BTe3O3F15 (P63/m), -3% biaxial strain in the (0001) plane
functional: rVV10
electron band mass: 1.06 mₑ

In₅SiS₄ (#87)
functional: HSE06
remark: doubtful: this method may have relaxed the cell to another structure than the given one
DOS within ~0.2 eV of E_F: 0.176 states/eV per atom

HfMoWN₃ (#44), at 2.5 GPa
functional: HSE06
computed energy gap: 0.00 eV

C₁₆H₈N₂ (#2), at 1 GPa
functional: r2SCAN+D3(BJ)
unit-cell edge length a: 3.640 Å
cell length b: 8.118 Å
c lattice constant: 8.880 Å
density: 1.542 g/cc
average nearest-neighbor distance: 1.169 Å
minimum distance from H to its nearest neighbors: 1.080 Å
experimental value: C16H8N2 (P-1): a = 3.798, b = 8.391, c = 9.099 Å (103 K, X-ray diffraction, on the paper's own axes)